DFT (r2SCAN) gives PmCd2Sn [P4/mmm] an E_form of -0.50 eV/atom.
DD-RSH-CAM predicts that MgSi16O32 [P2/m] has a calculated bandgap of 5.19 eV.
DFT (r2SCAN) gives a (011)-oriented surface of Fe8HfSe15 [P1] (remark: perhaps lowered by a distortion) a γ_surf of 0.05 J/m^2.
DFT (r2SCAN) predicts that MnFe14Co [R3m] has a calculated bandgap of 0.00 eV.
DFT (r2SCAN) gives a (100)-oriented surface of HfTa3Ga2 [Fmm2] a WF of 4.64 eV.
r2SCAN+rVV10 predicts that a (100)-oriented surface of kesterite Ag2ZnSnTe4 (remark: perhaps lowered by a distortion) has a γ_surf of 0.53 J/m^2.
DFT (r2SCAN) predicts that a (011)-oriented surface of MgAgAl [Amm2] has a γ_surf of 0.91 J/m^2.
DFT (r2SCAN) predicts that BaNb8O14 [Pbam] has a K_0 of 192 GPa.
DFT (r2SCAN) predicts that Sc2C [P-3m1] has a V/N of 18.0 Å^3/atom.
DFT (r2SCAN) predicts that Sc4TaN5 [Immm] has a K_0 of 242 GPa.
r2SCAN+rVV10 predicts that Cd24Be7PdSe32 [P-43m] has an E_form of -0.70 eV/atom.
r2SCAN+rVV10, against HSE06's band edges gives interstitial Se in AgSbSe [Pnma] an acceptor transition level relative to the valence band maximum of 0.50 eV and a deepest defect transition level, from the nearer of the VBM and CBM of 0.11 eV.
DFT (r2SCAN) gives BaSr3Ag4 [Pm] an E_form of -0.28 eV/atom.
a hybrid's calculation of manganese's light (HSE06 ΔSCF on r2SCAN+U's structure, scaled to measurement) gives Mg3TeO6 [R3] a Mn²⁺ photoluminescence (PL) energy of 1.852 eV.
DFT (PBEsol) predicts that ZrRuSb [F-43m] has a K_0 of 151 GPa.
r2SCAN+rVV10 gives As2TeSe2 [P21/c] an E_form of -0.10 eV/atom.
DFT (r2SCAN) predicts that NdCr2B6 [Immm] has a K_0 of 202 GPa.
the study of doping limits (r2SCAN+rVV10, against HSE06's band edges) predicts that Ga4SnAs2Te [I-42m] has an n-type doping limit (E_CBM − E_F) of 0.16 eV and an E_F − E_V at the p-type doping limit of 0.18 eV.
r2SCAN+rVV10 gives Li3BaMg [Cmcm] an E_form of 0.00 eV/atom.
DFT (r2SCAN) predicts that Zr30GaSn18Si5 [R-3m] has a ρ_calc of 7.34 g/cm^3, an energy relative to competing phases of 0 meV per atom, an E_coh of 5.50 eV/atom and an electronic DOS g(E_F) of 0.50 per eV per atom.
HSE06 (on a learned potential's structures, which DFT didn't relax again where its forces were small, with any size correction from that potential's own relaxations, and in HSE06's lattice) predicts that BaGe2O5 [Cmce] has a HSE06 diffusion barrier for interstitial copper along the most favourable path of 0.202 eV.
r2SCAN+rVV10 gives Y2W2O7 [Cm] (remark: the magnetic order is undecided) a net magnetization of 0.00 μ_B/atom.
fully quasi-harmonic phonons in HSE06 (with r2SCAN's k-mesh correction) gives Sc2TeSe2 [Immm] an α_V/3 (300 K, full QHA, HSE06) of 11.0 ppm/K.
DFT (r2SCAN) gives AgIn8 [I4/mmm] a K_0 of 46 GPa.